monoclinic Ga2 Se1 Te2 [Cc, #9] by HSE06 -> calculated least direct gap 1.45 eV, calculated band gap with spin-orbit coupling 1.33 eV, calculated least direct gap with spin-orbit coupling 1.33 eV; vs experiment: Ga2 Se1 Te2 (defect zincblende, vacancies without long-range order, F-43m): band gap 1.27 eV (optical transmission and reflectance)
cubic Cd3 Nb1 [Pm3̄m, #221] by r2SCAN -> field gradient Vzz (Nb) 0.00 ×10²¹ V/m², field gradient Vzz (Cd) 12.9 ×10²¹ V/m², field gradient's asymmetry (Cd) 0.00
orthorhombic Er1 Ge1 Mn1 [Pnma, #62] by r2SCAN -> net moment without 4f moments 0.00 μB per formula unit
tetragonal Fe1 Mn1 Pt6 [P4/mmm, #123] by r2SCAN -> states at Fermi level with spin-orbit coupling 0.64 per eV per atom, cohesive energy with spin-orbit coupling 5.23 eV/atom
monoclinic As2 Ca1 Si1 [C2/c, #15] by r2SCAN -> energy above hull 68 meV/atom, cohesive energy 3.82 eV/atom, density 3.81 g/cm³
TiIBr2 [Amm2] by r²SCAN+U+rVV10 -> electrons per atom (filled shells, Ti 3d) 2.5, band centre from the valence band top (filled shells, Ti 3d) -2.17 eV, electrons per atom (filled shells, I 5p) 5.3, band centre from the valence band top (filled shells, I 5p) -1.95 eV, electrons per atom (filled shells, Br 4p) 5.4, band centre from the valence band top (filled shells, Br 4p) -2.80 eV
orthorhombic Fe2 Ni1 Pt1 [Pmmm, #47] by r2SCAN -> nearest neighbours (Fe–Fe) 2.44 Å, nearest neighbours (Fe–Ni) 2.56 Å, nearest neighbours (Ni–Pt) 2.62 Å
tetragonal F6 K1 Nb1 [P4₂/mcm, #132] by r2SCAN -> quadrupole coupling size (Nb) 12.6 MHz, highest NQR line (Nb) 2.02 MHz
RbPu2Cl7 [Cmmm] by r²SCAN+rVV10 -> energy of formation -2.4 eV/atom
triclinic F6 O2 V3 [P1̄, #2] by r²SCAN+U -> electron density of states mass 8.0 m_e, effective density of conduction states at 300 K 5.7e+20 per cm³, distance to the next conduction band of its spin 0.19 eV, hole mass 14 m_e, hole density of states mass 8.9 m_e, effective density of valence states at 300 K 6.7e+20 per cm³
tetragonal Bi2 Ca1 K2 Mg1 [P4̄m2, #115] by r²SCAN+rVV10 -> electrons per atom (filled shells, K 3p) 6.0, band centre from the valence band top (filled shells, K 3p) -14.45 eV, electrons per atom (filled shells, Bi 6s) 1.8, band centre from the valence band top (filled shells, Bi 6s) -9.50 eV, electrons per atom (filled shells, Bi 6p) 4.8, band centre from the valence band top (filled shells, Bi 6p) -0.84 eV
monoclinic Ba2 Sc3 Sn4 [P2₁/c, #14] by r2SCAN -> field gradient Vzz (Ba) 8.03 ×10²¹ V/m², field gradient's asymmetry (Ba) 0.37, quadrupole coupling size (Ba) 45.8 MHz, highest NQR line (Ba) 23.4 MHz